Computed values

Q: What does HSE06 give for a neutral Sb-on-P antisite in In3PSb2 [P-3m1] (24-atom cell, from the pure elements) (remark: doubtful: it includes the strain energy of another functional's geometry)?
A: The defect formation enthalpy ΔHf is 0.19 eV.

Q: What does BEEF-vdW give for Fe5CoPtNi5 [Cm]?
A: The mean density of states in a window of roughly ±0.4 eV centred on EF is 0.917 states/eV per atom, the spin polarisation of the electronic states near the Fermi level is -54.58 % and the largest on-site spin moment is 2.707 μ_B.

Q: What does rev-vdW-DF2 give for CdSnAsP [I212121]?
A: The formation energy is -0.06 eV atom⁻¹.

Task: estimate the PBEsol result for the (11-20) surface plane of Ti2SnN [R3m] (film thickness 4.6 Å).
Answer: γ_surf 1.80 J m⁻²

Q: What does rMS-RPBEl give for Sc6ReO12 [R-3]?
A: The largest on-site spin moment is 0.759 μ_B.

Task: estimate the r2SCAN result for the (110) surface plane of Ga2GeTe [I-42d] (film thickness 8.4 Å).
Answer: ionisation energy 4.85 eV

Task: estimate the GAM result for the (110) surface plane of Ti2TaNbC4 [P4mm] (film thickness 8.8 Å).
Answer: work function φ 3.72 eV

Q: What does PBEsol+D3(BJ) give for In3Se4 [R-3m]?
A: The mean density of states in a window of roughly ±0.2 eV centred on EF is 0.168 states/eV per atom.

Q: What does HSE06 give for the (010) surface plane of MnFeB2 [Amm2] (film thickness 7.2 Å)?
A: The mean density of states in a window of roughly ±0.2 eV centred on EF is 0.274 states/eV per atom, the spin polarisation of the electronic states near the Fermi level is 0.73 % and the largest on-site spin moment is 3.647 μ_B.

Q: What does B3LYP give for a neutral Ga vacancy defect (VGa) in InGaAl2N4 [Amm2] (supercell of 32 atoms)?
A: The M_tot per cell is 3 μ_B and the largest on-site spin moment is 0.529 μ_B.

Q: What does HSE06 give for the (110) surface of YZrN2 [P4/mmm] (7.0 Å film) (remark: doubtful: it includes the strain energy of another functional's geometry)?
A: The γ_surf is 1.23 J m⁻².

Q: What does vdW-DF-cx give for Ti5Pt [Cmmm]?
A: The mean density of states in a window of roughly ±0.4 eV centred on EF is 1.345 states/eV per atom.

Q: What does HSE06 give for a Hg atom occupying a Zn lattice site (HgZn) (site 1 of 5) in MgZn5SeTe5 [P1] (on 1 of 10 sublattice sites)?
A: The calculated maximum gap around the Fermi energy is 1.919 eV and the calculated HOMO-LUMO energy gap ΔEHL is 1.919 eV.

Q: What does HSE06 give for the (11-20) surface plane of HfZrSbAs [P-3m1] (film thickness 7.7 Å)?
A: The work function φ is 4.07 eV.

Task: estimate the r2SCAN result for Au2Cu3InSn6 [P-3m1].
Answer: mean density of states in a window of roughly ±0.4 eV centred on EF 0.385 states/eV per atom

Task: estimate the HSE06 result for a vanadium atom occupying a Mo lattice site in A15 Mo3Pt (on 1 of 24 sublattice sites) (remark: doubtful: it includes the strain energy of another functional's geometry).
Answer: ΔE_sub -0.68 eV

Q: What does SCAN+rVV10 give for a vanadium atom occupying a Ta lattice site (site 2 of 2) in 4Hb-TaSe2 [P6_3/mmc] (25% V substitution) (remark: doubtful)?
A: The spin polarisation of the electronic states near the Fermi level is 9.06 % and the M_tot per cell is 1.133 μ_B.

When ZnO2 (Pa-3) is measured, the band gap is 4.6 eV (nanostructure, optical absorption).
Task: estimate the DD-r2SCANH result for a Cd atom occupying a Zn lattice site (CdZn) in cubic ZnO2 (on 1 of 16 sublattice sites).
Answer: calculated maximum gap around the Fermi energy 5.688 eV and calculated HOMO-LUMO energy gap ΔEHL 5.688 eV

Task: estimate the PBEsol result for a Eu atom occupying a Ba lattice site (EuBa) (10-fold site) in BaHBr2 [P2/m] (on 1 of 8 sublattice sites).
Answer: calculated maximum gap around the Fermi energy 3.086 eV

Q: What does HSEsol give for a neutral Sn vacancy defect (VSn) in 2H-SnS2 [P-3m1] (supercell of 27 atoms)?
A: The M_tot per cell is 4 μ_B and the largest on-site spin moment is 0.403 μ_B.

Task: estimate the PBEsol result for Mn3FeP2 [Pmc2_1].
Answer: mean density of states in a window of roughly ±0.4 eV centred on EF 0.849 states/eV per atom and largest on-site spin moment 2.288 μ_B

Task: estimate the r2SCAN result for Fe substituting for Mg in MgLa2N2 [I4/mmm] (1 in 5).
Answer: mean density of states in a window of roughly ±0.4 eV centred on EF 0.310 states/eV per atom, spin polarisation of the electronic states near the Fermi level -7.11 %, M_tot per cell 2.881 μ_B and largest on-site spin moment 2.749 μ_B

Task: estimate the HSE06 result for a neutral Tl vacancy defect (VTl) in Tl2ZnSiTe4 [I-42m] (32-atom host supercell, chemical potentials taken from the elemental phases) (remark: doubtful: it includes the strain energy of another functional's geometry).
Answer: defect formation enthalpy ΔHf 1.35 eV

Task: estimate the PET-OMAD-S (machine-learned potential) result for Y2HfN3 [I4/mmm].
Answer: isotropic shear modulus μ (Hill approximation) 144.5 GPa, Hill-averaged Young's modulus 350.5 GPa, C11 379.3 GPa, C12 133.4 GPa, C13 93.07 GPa and C33 432.5 GPa

Task: estimate the HSE06 result for the (100) surface of Ru2Rh3Pt4 [C2/m] (10.9 Å film).
Answer: mean density of states in a window of roughly ±0.2 eV centred on EF 0.969 states/eV per atom

Task: estimate the PBEsol result for an Au atom occupying a Co lattice site (AuCo) in D019 WCo3 [P6_3/mmc] (on 1 of 18 sublattice sites).
Answer: ΔE_sub 1.47 eV

Task: estimate the PBEsol result for the (11-20) surface of CaZnSbH [R3m] (8.6 Å film).
Answer: ionisation energy 4.25 eV

Q: What does HSE06 give for the neutral H interstitial (H(i)) in MgIn2HfO6 [R3] (supercell of 40 atoms)?
A: The calculated maximum gap around the Fermi energy is 3.818 eV and the calculated HOMO-LUMO energy gap ΔEHL is 0.000 eV.

Task: estimate the r2SCAN+SOC result for the (010) surface plane of La6PtSe5 [C2/m] (film thickness 12.8 Å) (remark: doubtful: it includes the strain energy of another functional's geometry).
Answer: γ_surf 0.84 J m⁻²

Task: estimate the PBEsol result for a free-standing 2D crystal of Sn2GeS2Se4.
Answer: mh* (harmonic average over directions) 0.393 mₑ

Task: estimate the r2SCAN result for V4MoAl [P4/mmm].
Answer: mean density of states in a window of roughly ±0.4 eV centred on EF 0.922 states/eV per atom

Task: estimate the PBEsol+DMFT result for C15 TaCo2 [Fd-3m].
Answer: maximum dynamically screened moment of a d shell in the paramagnetic state 0.273 μ_B and largest instantaneous d-shell magnetic moment 1.499 μ_B